DFT results

Q: What does a learned potential, at 300 K with vibrations, on a structure that the potential relaxed and DFT didn't give for cubic La$_{2}$Yb$_{2}$Sb$_{3}$ in I2$_{1}$3, No. 199?
A: The V(300 K) from an ML potential including phonons is 31.30 Å³ per atom.

Q: What does an independent-particle absorption spectrum (r2SCAN, shifted to G0W0's gap) give for SrAl2Se4 in I422?
A: The refractive-index anisotropy at 230 nm is 0.365, the refractive index at a wavelength of 230 nm is 3.34 and the computed absorption onset offset E$_{onset}$ − E$_{g}$ is 0.21 eV.

Q: What does r2SCAN+rVV10 give for monoclinic Mo$_{4}$O$_{11}$I$_{2}$ in C2, No. 5?
A: The total magnetic moment per atom is 0.0 Bohr magnetons per atom.

Task: estimate the r2SCAN+rVV10 result for CsKNa in Imma.
Answer: mass density 1.49 g cm⁻³, decomposition energy ΔE$_{d}$ (compound minus competing phases) 14 meV/atom, E$_{coh}$ per atom 0.93 eV atom⁻¹ and total density of states (TDOS) at E$_{F}$ 0.76 per eV per atom

Q: What does r2SCAN meta-GGA give for tetragonal Sr$_{3}$Ca$_{2}$Ge$_{3}$ in I4cm, No. 108?
A: The V/N is 31 Å³ per atom.

When InTeI (P21/c) is measured, the volume is 38.96 Å³/atom (diffraction).
Q: What does optB86b-vdW give for monoclinic InTeI in P2$_{1}$/c, No. 14?
A: The V/N is 39 Å³ per atom.

Task: estimate the r2SCAN meta-GGA result for tetragonal MgAg$_{2}$Zn in P4/mmm, No. 123.
Answer: E$_{form}$ -0.1 eV atom⁻¹

Task: estimate the r2SCAN+rVV10 result for rhombohedral Al4C3 in R-3m.
Answer: electron band mass 0.38 mₑ

Task: estimate the r2SCAN meta-GGA result for orthorhombic Na$_{4}$In$_{2}$H in Cmmm, No. 65.
Answer: V/N 24 Å³ per atom

Q: What does r2SCAN meta-GGA give for tetragonal Ag$_{28}$O$_{9}$ in P-42m, No. 111?
A: The mass density is 8.15 g cm⁻³, the decomposition energy ΔE$_{d}$ (compound minus competing phases) is 35 meV/atom, the E$_{coh}$ per atom is 2.95 eV atom⁻¹ and the total density of states (TDOS) at E$_{F}$ is 0.06 per eV per atom.

Q: What does r2SCAN+rVV10 give for cubic Sr$_{3}$SbI$_{3}$ in Pm-3m, No. 221?
A: The E$_{form}$ is -1.8 eV atom⁻¹.

Task: estimate the AMSET (r2SCAN's bands fitted to HSE06's, with spin-orbit coupling) result for tetragonal KNaNb$_{2}$N$_{4}$ in I-4, No. 82 (temperature: 300, bands: hse06, carriers: holes, doping: 19).
Answer: AMSET hole drift mobility at room temperature 14 cm² V⁻¹ s⁻¹, μ$_{h}$ (AMSET, 300 K, second-best axis) 17 cm² V⁻¹ s⁻¹, polar optical phonon (POP) fraction of intrinsic hole scattering at room temperature 86 %, Fröhlich scattering rate for holes in the pristine material at room temperature 73.7 per ps, AMSET-calculated mobility at room temperature for a hole concentration of 10¹⁹ cm⁻³ 13 cm² V⁻¹ s⁻¹ and p-type conductivity at p = 10¹⁹ cm⁻³ and 300 K (AMSET) 21 S/cm

Task: estimate the r2SCAN+rVV10 result for NaY4Se5 in R-3m.
Answer: E$_{form}$ -2.0 eV atom⁻¹

Q: What does DFT (PBE) give for Li2YBiS4 in R-3m?
A: The total magnetic moment per atom is 0.0 Bohr magnetons per atom.

Q: What does r2SCAN meta-GGA give for beta-YF3-type LuF$_{3}$?
A: The V/N is 12 Å³ per atom.

Q: What does r2SCAN, of the electrons alone give for GaSi2P in R3m?
A: The optical refractive index is 3.295 and the birefringence is 0.081.

Q: What does r2SCAN meta-GGA give for orthorhombic LiMnO$_{4}$ in Cmcm, No. 63?
A: The phonon-renormalised electron mass (Fröhlich polaron) is 2.953 mₑ, the Fröhlich α$_{e}$ is 2.99, the electron Fröhlich polaron binding energy E$_{pol}$ is 176.7 meV, the mode-averaged longitudinal polar-optical phonon energy is 57 meV, the clamped-ion dielectric constant ε$_{∞}$ for polaron modeling is 3.59 and the static dielectric constant used in the polaron calculation is 7.8.

Measurements on BN (hexagonal (h-BN), P63/mmc) find a smallest direct gap of 6.45 eV (film, doped, 300 K, photocurrent excitation spectroscopy).
Q: What does HSE06 hybrid DFT give for hexagonal BN?
A: The computed lowest direct bandgap is 6.02 eV.

Q: What does r2SCAN meta-GGA give for SrTl4 in I4/m?
A: The total magnetic moment per atom is 0.0 Bohr magnetons per atom.

Task: estimate the r2SCAN meta-GGA result for monoclinic Ba(SCN)$_{2}$ in C2/m, No. 12 (remark: without LO-TO splitting).
Answer: highest optical phonon frequency at Γ 2103 cm⁻¹

Q: What does r2SCAN meta-GGA give for tetragonal Li$_{2}$MoRuAl$_{4}$ in P4/mmm, No. 123?
A: The total magnetic moment per atom is 0.0 Bohr magnetons per atom.

Task: estimate the HSE06+D3 result for orthorhombic CuSi$_{2}$P$_{3}$ in Imm2, No. 44.
Answer: total magnetic moment per atom 0.0 Bohr magnetons per atom

Q: What does an independent-particle absorption spectrum (r2SCAN, shifted to HSE06's gap) give for orthorhombic TlNbWO$_{6}$ in Ima2, No. 46 (gap: HSE06, wavelength: 589, thickness: 500)?
A: The Abbe number is 19.0.

Task: estimate the r2SCAN+D4 result for trigonal ThH₂I₂ in No. 164.
Answer: V/N 23 Å³ per atom